Compound & Symmetry & System & Theory & Remark & Result & expt. \\
\hline
ordered Mg$_{0.5}$Zn$_{0.5}$O & P$\bar{4}$m2 & - & r2SCAN+rVV10 & - & formation energy from the elements -2.26 eV per atom & - \\
NaRbSeO$_4$ & P$\bar{3}$m1 & - & MACE-MPA-0+D3(BJ) (machine-learned potential) & without LO-TO splitting & highest Γ-point phonon frequency 889 1/cm & - \\
ordered MgS$_{0.75}$Te$_{0.25}$ & Cm & - & revPBE & - & volume per atom 26.2 Å^3/atom & - \\
GaAuLi$_2$ & F$\bar{4}$3m & - & PBEsol & - & crystallographic density D$_x$ 7.922 g/cc; mean nearest-neighbour distance 2.673 angstrom; lattice parameter a 6.173 angstrom; Au-site bond length averaged over the 8 nearest neighbours 2.673 angstrom & a = 6.188 Å (diffraction) \\
hexagonal close-packed Lu & - & - & optB88-vdW & - & electronic DOS in a window of about ±0.2 eV centered on the Fermi energy 1.634 states/eV per atom; avg. Fermi velocity v$_F$ 3.246 10⁵ m/s & - \\
SrCaCo2O5 & Pmmm & - & LDA+U & - & electronic DOS in a window of about ±0.2 eV centered on the Fermi energy 0.131 states/eV per atom; spin polarisation in the vicinity of the Fermi level -43.13 %; maximum atom-resolved spin moment 2.667 μB & - \\
WTaC$_2$ & P4/mmm & - & PBEsol & - & volume per atom 10.6 Å^3/atom & - \\
CdPb$_2$S$_2$Se & P3m1 & - & PET-MAD-S 1.6 (machine-learned potential) & - & volume per atom 25.3 Å^3/atom & - \\
HfO2 & P42/nmc & - & PBEsol & - & shear modulus (VRH average) 69.59 GPa; Hill-averaged Young's modulus 187.2 GPa; structural energy difference relative to the Pca21 form 25.10 meV/atom & HfO2 (P21/c): shear modulus 109.2 GPa (powder, sonic resonance at room temperature); HfO2 (monoclinic, P21/c): Young's modulus 240 GPa (298 K) \\
AlGa$_2$As$_3$ & P3m1 & +1.2% isotropic strain within the (0001) plane & GLLB-SC & - & effective mass of electrons 0.08 mₑ & - \\
Ni$_3$Fe$_2$CaAs$_3$ & Cmcm & - & PBE & - & lattice parameter a 3.681 angstrom; b lattice parameter 12.34 angstrom; c-axis lattice parameter 11.78 angstrom & - \\
GeC & P3m1 & -1.5% isotropic strain within the (0001) plane & PBEsol+D3(BJ) & - & calculated band gap E$_g$ 1.92 eV & - \\